{"formula": "monoclinic copper germanium sulfide", "case": "ε_biax = +0.5% in the (010) plane", "xc": "r2SCAN meta-GGA", "strain energy [meV/atom]": 0.437, "average in-plane normal stress (+ tensile, − compressive) [GPa]": 0.763}
{"formula": "Y2ScInN4", "sg": "P4/mmm", "xc": "DFT (PBEsol)", "remark": "without LO-TO splitting", "highest-frequency Γ mode without LO–TO splitting [cm⁻¹]": 491}
{"formula": "β1-Cu3Al", "case": "+1.5% axial strain in the [111] direction", "xc": "r2SCAN meta-GGA", "lattice parameter a [angstrom]": 5.801, "mass density [g cm⁻³]": 7.406, "nearest-neighbor distance averaged over all atoms [angstrom]": 2.502, "distance from copper to the closest atom in its first coordination shell [angstrom]": 2.502, "distance from copper to the furthest atom in its first coordination sphere [angstrom]": 2.542, "average lateral strain [%]": -0.270, "measured": "unstrained Cu3Al (Fe3Al type (D0_3), Fm-3m): a = 5.832 Å"}
{"formula": "InGaAl2Sb4", "sg": "P-4m2", "case": "3 GPa", "xc": "PBEsol+D3", "lowest q = 0 optical phonon frequency ν_opt (minus sign if imaginary) [cm⁻¹]": 33.20}
{"formula": "Sc3Sb2Se", "sg": "P-3m1", "xc": "DFT (PBEsol)", "lowest q = 0 optical phonon frequency ν_opt (minus sign if imaginary) [cm⁻¹]": 97.52, "basal-plane ρe-ph at room temperature [μΩ cm]": 26.74, "ρc (phonon-limited, 300 K) [μΩ cm]": 45.89, "dimensionless electron–phonon coupling λel-ph": 0.257, "300 K electron mean free path [nm]": 7.872}
{"formula": "CaLaPd2As2", "sg": "P-3m1", "case": "+3.6% axial strain in the [11-20] direction", "xc": "r2SCAN meta-GGA", "remark": "doubtful", "strain energy [meV/atom]": 8.554}
{"formula": "CrB-type niobium monoboride", "xc": "HSE06 hybrid DFT", "volume per atom [Å³ per atom]": 11.3, "measured": "volume = 11.39 Å³/atom (diffraction)"}
{"formula": "MgSF", "sg": "C2/m", "xc": "r2SCAN meta-GGA", "remark": "without LO-TO splitting", "highest-frequency Γ mode without LO–TO splitting [cm⁻¹]": 535}
{"formula": "Sn2GeSiO8", "sg": "Cmm2", "xc": "r2SCAN meta-GGA", "lowest q = 0 optical phonon frequency ν_opt (minus sign if imaginary) [cm⁻¹]": 147.0, "average lattice thermal conductivity at room temperature [W/(m·K)]": 19.61, "direction-averaged lattice contribution to the thermal conductivity at room temperature with every element isotopically pure [W/(m·K)]": 20.25}
{"formula": "CdTiTeO6", "sg": "P312", "xc": "DFT (PBEsol)", "remark": "without LO-TO splitting", "highest-frequency Γ mode without LO–TO splitting [cm⁻¹]": 661}
{"formula": "Ga4N3Sb", "sg": "P3m1", "case": "on the lattice of Ga4N3As", "xc": "PET-MAD-S 1.6 (machine-learned potential)", "remark": "without LO-TO splitting", "highest-frequency Γ mode without LO–TO splitting [cm⁻¹]": 691}
{"formula": "KAuH2", "sg": "Immm", "xc": "AM05", "volume per atom [Å³ per atom]": 19.1}